Simulation summary

Within HSE06, tetragonal FeSr₂O₂F₂ (#139) is found to have a magnetic moment of 0.57 μB/atom.

Within PBEsol, tetragonal lanthanum oxybromide (#129) is found to have a volume of 20.7 Å³/atom. In experiments on LaOBr (P4/nmm), the volume is 21.31 Å³/atom (diffraction).

monoclinic Nb₂GaLuO₈ (#8) was studied in PBEsol, where its volume equals 13.6 Å³/atom.

L21 TiCo₂Mn (on the lattice of MnCo2Sn) was studied in r²SCAN (remark: doubtful), where its density of states within about 0.2 eV of the Fermi level equals 0.330 states/eV per atom, its mean Fermi velocity equals 4.520 10⁵ m/s, its spin polarisation near the Fermi level equals 78.91 % and its largest spin moment on one atom equals 3.494 μB.

monoclinic InAgTe₂O₈ (#12) (+1.5% biaxial strain in the (001) plane) was studied in r²SCANh, where its calculated band gap equals 1.20 eV.

hexagonal InSc₄C₂S (#187) was studied in r²SCAN, where its lattice constant a equals 3.399 Å, its lattice constant c equals 13.63 Å, its density equals 4.271 g/cm³ and its mean distance to the nearest neighbour equals 2.469 Å.

trigonal Zr₂HfSiC₄ (#156) (+0.75% biaxial strain in the (11-20) plane) was studied in LDA, where its volume equals 14.4 Å³/atom.

tetragonal Pt₂Mo₂Ti₃Hf (#107) was studied in rev-vdW-DF2, where its density of states within about 0.2 eV of the Fermi level equals 0.661 states/eV per atom.

monoclinic Pb₂Se₃S (#6) was studied in HSE06, where its calculated band gap equals 1.20 eV.

Within HSE06+D3(BJ), Ti3S2Se4 (P3m1) (-0.5% biaxial strain in the (0001) plane) is found to have a density of states within about 0.2 eV of the Fermi level of 0.124 states/eV per atom, an energy relative to the unstrained cell of 0.560 meV/atom and a mean in-plane stress, positive in tension of -0.852 GPa.

Within HSE06, trigonal AlIn₅N₃P₃ (#156) is found to have a density of states within about 0.4 eV of the Fermi level of 0.038 states/eV per atom.

Within SOGGA, KAu2 (Imma) is found to have a volume of 24.2 Å³/atom. Measurements on KAu2 (P63/mmc) find a volume of 22.34 Å³/atom (diffraction).

Within HSE06, tetragonal RbCs₃S₂ (#115) (at 1.5 GPa) is found to have a calculated band gap of 2.91 eV.

Within evGW0@PBEsol, tetragonal Al₃GaN₄ (#115) (+2% biaxial strain in the (100) plane) is found to have a calculated smallest direct gap of 4.702 eV. Experiment gives Al3GaN4 (alloy, P63mc) a band gap of 5.2 eV (film, doped, 295 K, photoluminescence).

Within MACE-MPA-0 (machine-learned potential), hexagonal In₃Ni₂CuMg₃ (#189) is found to have a volume of 17.6 Å³/atom.

Mg2Pb2SnS5 (R3m) was studied in HISS, where its electron effective mass equals 0.33 m_e.

BaPt4Au (P-6m2) was studied in PET-OMat-S (machine-learned potential), where its bulk modulus equals 134 GPa.

Within r²SCAN, hexagonal LaSiAl (#194) is found to have a formation energy of -0.73 eV/atom.

tetragonal Pd₅CuTi₂ (#139) (-3.6% biaxial strain in the (001) plane) was studied in EAM (force field) (remark: without LO-TO splitting), where its highest zone-center phonon equals 291 cm-1.

Within PET-OMAD-S+D3(BJ) (machine-learned potential), rhombohedral rubidium dibromoiodide (#166) is found to have an elastic constant C44 of 5.06 GPa, a Poisson's ratio (Hill average) of 0.356, a longitudinal speed of sound in a polycrystal of 2.191 km/s, a transverse speed of sound in a polycrystal of 1.035 km/s and an elastic Debye temperature of 107.7 K.

Within HSE06, InAl4P3As2 (I-4m2) (remark: doubtful) is found to have a hole mass (harmonic mean over directions) of 0.325 m_e.

Within PET-OMat-S (machine-learned potential), orthorhombic NiTiB (#63) is found to have a lowest optical phonon at the zone centre (negative if imaginary) of 171.7 cm⁻¹.

Within r²SCAN, rhombohedral Ta₃C₂ (#167) is found to have a volume of 12.8 Å³/atom.

Within sX-LDA, CuAlS2 (P-4m2) (at 6 GPa) is found to have a calculated smallest direct gap of 2.998 eV. Experimentally, CuAlS2 (I-42d) at ambient pressure has a band gap of 3.5 eV (optical absorption and thermoreflectance).

Within PBEsol, tetragonal LN (#99) is found to have an onset of strong absorption (10 per μm) of 3.688 eV, a reflectance at 589 nm of 16.93 %, a refractive index at 589 nm of 2.398, an extinction coefficient at 589 nm of 0.000, a refractive index at 193 nm of 1.193 and an extinction coefficient at 193 nm of 1.187. Experimentally, LiNbO3 (R3c) has a refractive index of 2.21 (at 1550 nm).

Within PET-OMat-S (machine-learned potential), rhombohedral Zn₃Cd₂S₃Se₂ (#160) is found to have a lowest optical phonon at the zone centre (negative if imaginary) of 31.63 cm⁻¹, a mean lattice thermal conductivity at 300 K of 4.880 W/(m K), a lattice thermal conductivity across the c axis at 300 K of 5.390 W/(m K), a lattice thermal conductivity along the c axis at 300 K of 3.860 W/(m K) and a mean lattice thermal conductivity at 300 K with a single isotope of each element of 4.995 W/(m K).

tetragonal ZnMg₂N₂ (#139) was studied in r²SCAN, where its calculated band gap equals 0.74 eV.

trigonal Ga₂Cu₃ScO₆ (#164) (on the lattice of ScCu3In2O6) was studied in LDA, where its calculated smallest direct gap equals 0.663 eV.

tetragonal Ge₃Si₇ (#119) was studied in GFN1-xTB (tight binding) (remark: without LO-TO splitting), where its highest zone-center phonon equals 438 cm-1. When Ge3Si7 (alloy, Fd-3m) is measured, the highest zone-centre phonon is 499 cm⁻¹ (film, Raman).

cubic CdAu₂Ti (#225) was studied in PBEsol, where its lowest optical phonon at the zone centre (negative if imaginary) equals 87.59 cm⁻¹.

monoclinic Ca₄PCl₅ (#12) (+2% uniaxial strain along [100], other dimensions held) was studied in PBEsol, where its lowest optical phonon at the zone centre (negative if imaginary) equals 56.42 cm⁻¹, its mean electronic relative permittivity equals 3.598 and its long-wavelength refractive index (mean over directions) equals 1.897.

Mn2Bi (P4/nmm) was studied in r²SCAN (remark: not the ground state; doubtful), where its bulk modulus equals 51 GPa.